Calculated properties

According to hybrid DFT (HSE06), rhombohedral Zn5Se4S (space group #160) has a calculated bandgap energy of 2.5 eV. Measurements on ZnS0.2Se0.8 (P63mc) find a band gap of 2.84 eV (nanostructure, UV-vis absorption edge). At the DFT (r2SCAN) level, hexagonal HoMgGe (space group #189) shows an E_f of -0.7 eV/atom. According to r2SCAN+rVV10, Ta4C3 (space group R3m) has a bulk modulus K of 304 GPa. At the r2SCAN+rVV10 level, the (10-11) surface of trigonal GeSb4Se7 (space group #164) (remark: perhaps lowered by a distortion) shows a surface energy per unit area of 0.3 J/m². At the r2SCAN+rVV10 level, cubic Ca2MgAl (space group #225) shows a mean atomic volume of 28 Å^3/atom. According to DFT (r2SCAN), orthorhombic MoCrB2 (space group #38) has a surface energy for the energetically favored orientation and termination of 3.30 J/m². According to the study of adsorption in HSE06+D4 (starting from r2SCAN's structures), the (001) surface of MgZr2Cu (space group P4/mmm) has a H adsorption energy (HSE06+D4) of -1.01 eV, a S adsorption energy (HSE06+D4) of -4.41 eV and a ΔE_H* − ΔE_S* at the HSE06-D4 level of 3.40 eV. According to DFT (r2SCAN), rhombohedral Y3N2 (space group #166) has a γ (most stable face and termination, N-rich limit) of 1.03 J/m² and a work function Φ for the most stable facet and termination at the N-rich limit of 3.54 eV. At the DFT (r2SCAN) level, trigonal Ca7TiRu16O48 (space group #157) shows a shear elastic modulus of 46 GPa and an elastic modulus (E) of 121 GPa. At the DFT (r2SCAN) level, orthorhombic CaLaCu4 (space group #44) shows a bulk modulus K of 64 GPa. According to DFT (r2SCAN), tetragonal SrMg12 (space group #139) has a shear elastic modulus of 25 GPa and an elastic modulus (E) of 60 GPa. At the hybrid DFT (HSE06) level, CdSbP (space group C2) shows a calculated smallest valence-to-conduction band separation at the same k-point of 1.35 eV and a bandgap calculated with spin–orbit coupling (SOC) of 0.70 eV. According to DFT (r2SCAN), spinel Y2CdS4 has an energy cost of the most favourable interchange of two atoms of different species of 1.19 eV. At the DFT (r2SCAN) level, TaNbB (space group Cmcm) shows an Ead of F using r²SCAN of -2.264 eV. According to DFT (r2SCAN), monoclinic FeAl2 (space group #8) (NM calculation) has a ρ of 4.86 g/cc and a cohesive energy of 4.15 eV/atom. At the DFT (r2SCAN) level, orthorhombic Pr2Pd3Al5 (space group #72) shows a shear elastic modulus of 40 GPa and an elastic modulus (E) of 107 GPa. According to DFT (r2SCAN), Hf2ZnAl3 (space group R-3m) has a mean atomic volume of 17 Å^3/atom. At the hybrid DFT (HSE06) level, orthorhombic Hg2CdTe2Se (space group #36) shows a calculated smallest valence-to-conduction band separation at the same k-point of 0.48 eV and a bandgap calculated with spin–orbit coupling (SOC) of 0.24 eV. At the DFT (r2SCAN) level, orthorhombic CsNbB2O6 (space group #31) shows a high-frequency dielectric constant ε∞ (r2SCAN) of 3.25. According to DFT (r2SCAN), hexagonal Ta3NbS6 (space group #182) has a mean atomic volume of 18 Å^3/atom. At the hybrid DFT (HSE06) level, trigonal InSbSe (space group #164) shows a calculated smallest valence-to-conduction band separation at the same k-point of 0.43 eV. According to DFT (r2SCAN), the (231) surface of tetragonal Al4Si (space group #87) has a surface energy per unit area of 0.9 J/m². According to DFT (r2SCAN), trigonal Al2IrO6 (space group #150) has a ρ of 6.70 g/cc, a decomposition energy ΔEd (compound minus competing phases) of 84 meV per atom and a cohesive energy of 5.56 eV/atom. According to DFT (r2SCAN), TiTa2Fe8Al (space group P3m1) has a mean formation energy of a set of vacancies of 1.77 eV.